1. Ga2S3 (R-3c), +3.6% biaxial strain in the (0001) plane, other dimensions held: CHGNet 0.3.0 (machine-learned potential) (remark: without LO-TO splitting) top zone-centre optical mode 328 cm-1; vs measured: unstrained Ga2S3 (Cc): highest zone-centre phonon 407 cm⁻¹ (powder, Raman scattering)
2. Au (Fm-3m): DFT (LDA) second-order elastic constant C44 55.14 GPa, Poisson's ratio (Voigt–Reuss–Hill average) 0.423, longitudinal sound velocity v_l (polycrystalline) 3.458 km s⁻¹, speed of sound (shear waves, polycrystal) 1.264 km s⁻¹, Debye temperature Θ_D from the average sound velocity 166.8 K; vs measured: C44 42 GPa (cubic, single crystal, 296.5 K), Poisson's ratio 0.44 (annealed), longitudinal speed of sound 3.24 km/s (polycrystal, 295 K), transverse speed of sound 1200 m/s (293 K, hard drawn), Debye temperature 165 K (fcc, 0 K, calorimetric)
3. MnPtNi₆ (Pmm2), keeping the MnCoNi₆ lattice: revPBE average DOS within approximately ±0.2 eV of the Fermi level 1.318 states/eV per atom, spin polarization around the Fermi energy -47.09 %, largest local magnetic moment (spin contribution) 3.117 μ_B
4. Tl₂NiSnTe₄ (I4̄2m): revPBE average DOS within approximately ±0.2 eV of the Fermi level 0.796 states/eV per atom, spin polarization around the Fermi energy -23.79 %, largest local magnetic moment (spin contribution) 0.455 μ_B
5. Nb₂O₅ (Pmmn): PET-OMAD-S (machine-learned potential) modulus of rigidity (Hill average) 49.65 GPa, Hill-averaged Young's modulus 134.6 GPa, Poisson's ratio (Voigt–Reuss–Hill average) 0.355, longitudinal sound velocity v_l (polycrystalline) 6.987 km s⁻¹, speed of sound (shear waves, polycrystal) 3.313 km s⁻¹, Debye temperature Θ_D from the average sound velocity 461.1 K; vs measured: Nb2O5 (P2/m): shear modulus 58.5 GPa (polycrystal, 295 K, sonic resonance), Poisson's ratio 0.32 (polycrystal, 295 K, sonic resonance); Nb2O5 (phase not stated): Young's modulus 150 GPa (ceramic, 293 K, hot pressed, approximate)
6. FeGe₂ (Fmmm), pressure: 5 GPa: DFT (PBEsol) longest Fe–neighbour distance in the first coordination sphere 2.491 Å, relative volume change -3.024 %
7. WMoAl₁₀ (P312): DFT (PBEsol) lattice parameter a 4.878 Å, cell length c 8.830 Å, ρ 5.016 g/cm³, mean nearest-neighbor separation 2.737 Å, minimum distance from Mo to its nearest neighbors 2.733 Å, longest Mo–neighbour distance in the first coordination sphere 2.816 Å
8. In₃GaN₄ (Pm), +1% equibiaxial strain in (010): PET-MAD-S 1.6+D3(BJ) (machine-learned potential) V/N 14 Å^3/atom
9. BaSrO2 (R-3m), P2/m order: DFT (LDA) configurational energy (R3̄m ordering taken as zero) 0.000 meV atom⁻¹
10. Ga7NSb6 (R3m): PET-OMat-S (machine-learned potential) lowest optical-branch frequency at the BZ center (negative for an imaginary mode) -92.35 cm-1
11. In6P5As (C222), -2.4% biaxial strain in the (001) plane: DFT (PBEsol) V/N 25 Å^3/atom
12. RbMgFeF₆ (Imma): PBE+U V/N 16 Å^3/atom
13. NaS (P6₃/mmc), pressure: 6 GPa: DFT (r2SCAN) V/N 19 Å^3/atom; vs measured: NaS (R-3m) at ambient pressure: volume 26.23 Å³/atom (diffraction)
14. Pt₃CoGe₂Si₂ (Pm): MACE-MPA-0 (machine-learned potential) (remark: without LO-TO splitting) top zone-centre optical mode 345 cm-1
15. Ba2FeTaO6 (P4/mmm): DFT (PBE) (remark: not the ground state) V/N 14 Å^3/atom
16. wurtzite InN (P6₃mc): PET-MAD-S 1.6+D3(BJ) (machine-learned potential) second-order elastic constant C44 48.25 GPa, Poisson's ratio (Voigt–Reuss–Hill average) 0.332, empirically predicted hardness H_V 8.178 GPa, longitudinal sound velocity v_l (polycrystalline) 5.564 km s⁻¹, speed of sound (shear waves, polycrystal) 2.793 km s⁻¹, Debye temperature Θ_D from the average sound velocity 374.8 K; vs measured: Vickers hardness 11.2 GPa, Debye temperature 660 K (calorimetric, fit over narrow temperature range, heat capacity Debye fit); InN (P63mc): C44 55 GPa (film, grazing-incidence inelastic x-ray scattering)
17. Ba4CoFe8O17 (C2): PBE+U lattice parameter a 10.90 Å, unit-cell edge length b 6.282 Å, cell length c 12.18 Å, lattice angle β of the conventional cell 98.00 °
18. Ag₂Ga₂SeTe₃ (Fmm2), keeping the In₂Ga₂SeTe₃ lattice: DFT (PBEsol) mean nearest-neighbor separation 2.616 Å, mean distance between the silver site and the 10 closest atoms 3.367 Å
19. NaBrF (I4/mmm): GW (G0W0 from PBE) calculated smallest valence-to-conduction band gap at the same k-point 3.780 eV
20. HfGeW2O10 (Pmm2): DFT (PBE) (remark: doubtful: it includes the strain energy of another functional's geometry) ΔE_f -2.2 eV per atom
21. Ba2ScTaO6 (Pmm2): DFT (LDA) (remark: doubtful) hole effective mass (harmonic mean over directions) 1.589 m₀
22. cubic CaVO₃ (Pm3̄m), pressure: 9 GPa: DFT (PBE) lattice parameter a 3.749 Å, ρ 4.380 g/cm³, mean nearest-neighbor separation 2.030 Å, minimum distance from V to its nearest neighbors 1.875 Å, longest V–neighbour distance in the first coordination sphere 1.875 Å, relative volume change -4.260 %; vs measured: CaVO3 (cubic perovskite, Pm-3m) at ambient pressure: a = 3.76 Å; CaVO3 (perovskite type, Pnma) at ambient pressure: density 4.291 g/cm³ (X-ray cell volume)
23. MnCoNi₂ (Pmmm), -2.4% equibiaxial strain in (001): DFT (PBEsol) (remark: not the ground state) V/N 10 Å^3/atom
24. LuAlO3 (Imma): DFT (r2SCAN) calculated band-gap energy 5.2 eV